SrCaGa8 [Cmmm] by PET-OMAD-S (machine-learned potential) => highest phonon frequency at q = 0 for the cell used in the calculation 242.0 cm⁻¹, ΔE_mix vs. I4/mmm SrGa₄ and I4/mmm CaGa₄ 1.080 meV per atom
B1 yttrium monosulphide by DFT-PBEsol => highest phonon frequency at q = 0 for the cell used in the calculation 300.7 cm⁻¹, ν (Hill average) 0.303, longitudinal wave velocity of the polycrystalline aggregate 5.819 km s⁻¹, aggregate shear-wave velocity VS 3.094 km s⁻¹, θD from elastic constants 377.2 K [experiment: Poisson's ratio 0.284 (NaCl type, polycrystal), longitudinal speed of sound 5.794 km/s (single crystal, isotropic average of ultrasonic single-crystal elastic constants), transverse speed of sound 3.181 km/s (single crystal, isotropic average of ultrasonic single-crystal elastic constants), Debye temperature 358 K (single crystal, calorimetric, low-temperature specific heat)]
Li₈O₃Te [Pm3̄m, #221] by DFT-PBEsol => highest phonon frequency at q = 0 for the cell used in the calculation 715.3 cm⁻¹
α-wolfram by DFT-PBEsol => highest phonon frequency at q = 0 for the cell used in the calculation 181.0 cm⁻¹, ν (Hill average) 0.293, longitudinal wave velocity of the polycrystalline aggregate 5.246 km s⁻¹, aggregate shear-wave velocity VS 2.840 km s⁻¹, θD from elastic constants 376.6 K [experiment: Poisson's ratio 0.28 (bulk), longitudinal speed of sound 5410 m/s, or 5.41 km/s, transverse speed of sound 2.89 km/s (polycrystal, 295 K), Debye temperature 310 K (bcc, mean value)]
Ru₂Ti [I4/mcm, #140] by SevenNet-l3i5 (machine-learned potential) => highest phonon frequency at q = 0 for the cell used in the calculation 361.4 cm⁻¹
LiNaS [Imm2, #44] by DFT-PBEsol => highest phonon frequency at q = 0 for the cell used in the calculation 328.2 cm⁻¹, ΔE_mix vs. Fm3̄m Li₂S and Fm3̄m Na₂S 74.52 meV per atom
SnSiO4 [I41md] by rigid-ion Morse (force field) => highest phonon frequency at q = 0 for the cell used in the calculation 994.3 cm⁻¹
Be₄STe₃ [P4̄3m, #215] by DFT-PBEsol => highest phonon frequency at q = 0 for the cell used in the calculation 567.3 cm⁻¹, ΔE_mix vs. F4̄3m BeTe and F4̄3m BeS 65.98 meV per atom
ClI₃Na₄ [Pm3̄m, #221] by DFT-PBEsol (remark: doubtful) => highest phonon frequency at q = 0 for the cell used in the calculation 155.3 cm⁻¹
zinc-blende aluminium arsenide [F4̄3m, #216] by DFT-PBEsol => highest phonon frequency at q = 0 for the cell used in the calculation 382.8 cm⁻¹
InGa3Sb4 [P-43m] by DFT-PBEsol => highest phonon frequency at q = 0 for the cell used in the calculation 207.0 cm⁻¹, ΔE_mix vs. F4̄3m GaSb and F4̄3m InSb 12.84 meV per atom
AsBi₃Mg₆ [Cm, #8] by DFT-PBEsol => highest phonon frequency at q = 0 for the cell used in the calculation 282.0 cm⁻¹
O₃TeZn₄ [P4̄3m, #215] by DFT-PBEsol => highest phonon frequency at q = 0 for the cell used in the calculation 389.4 cm⁻¹, ΔE_mix vs. F4̄3m ZnTe and F4̄3m ZnO 252.0 meV per atom
AgAu₃Mg₄ [Im3̄m, #229] by EAM (force field) => highest phonon frequency at q = 0 for the cell used in the calculation 279.7 cm⁻¹, ΔE_mix vs. Pm3̄m MgAg and Pm3̄m MgAu 2.940 meV per atom
BaK₃ [Fm3̄m, #225] by PET-OMAD-S (machine-learned potential) => highest phonon frequency at q = 0 for the cell used in the calculation 95.97 cm⁻¹, ΔH_mix from the Im3̄m end members K and Ba 86.16 meV per atom
antifluorite disodium sulfide by DFT-PBEsol => highest phonon frequency at q = 0 for the cell used in the calculation 234.5 cm⁻¹
CaMg₃O₄ [Pm3̄m, #221] by DFT-PBEsol => highest phonon frequency at q = 0 for the cell used in the calculation 570.8 cm⁻¹, ΔE_mix vs. Fm3̄m CaO and Fm3̄m MgO 129.7 meV per atom
B1 magnesium monoxide by DFT-PBEsol => highest phonon frequency at q = 0 for the cell used in the calculation 535.2 cm⁻¹
3C-metallic silver by DFT-PBEsol => highest phonon frequency at q = 0 for the cell used in the calculation 176.5 cm⁻¹, near-Fermi-level density of states (DOS, window half-width ≈ 0.4 eV) 0.278 states/eV per atom
B₂NP [Pmc2₁, #26] by DFT-PBEsol => highest phonon frequency at q = 0 for the cell used in the calculation 956.2 cm⁻¹, ΔE_mix vs. P63mc BN and P63mc BP 438.4 meV per atom
rock-salt zirconium(III) nitride by DFT-PBEsol => highest phonon frequency at q = 0 for the cell used in the calculation 501.6 cm⁻¹, ν (Hill average) 0.250, longitudinal wave velocity of the polycrystalline aggregate 8.107 km s⁻¹, aggregate shear-wave velocity VS 4.680 km s⁻¹, θD from elastic constants 679.3 K [experiment: Poisson's ratio 0.25, Debye temperature 515 K (calorimetric, heat capacity)]
Al₃Pb [Pm3̄m, #221] by PET-OMAD-S (machine-learned potential) => highest phonon frequency at q = 0 for the cell used in the calculation 188.3 cm⁻¹
Ni2RuGa3 [P-3m1] by PET-OMAD-S (machine-learned potential) => highest phonon frequency at q = 0 for the cell used in the calculation 243.0 cm⁻¹
gamma-magnesium silver antimonide by DFT-PBEsol => highest phonon frequency at q = 0 for the cell used in the calculation 196.9 cm⁻¹, ν (Hill average) 0.368, longitudinal wave velocity of the polycrystalline aggregate 3.876 km s⁻¹, aggregate shear-wave velocity VS 1.774 km s⁻¹, θD from elastic constants 210.6 K [experiment: MgAgSb (I-4c2): transverse speed of sound 1.715 km/s; MgAgSb (phase not stated): longitudinal speed of sound 3708 m/s, or 3.708 km/s (polycrystal)]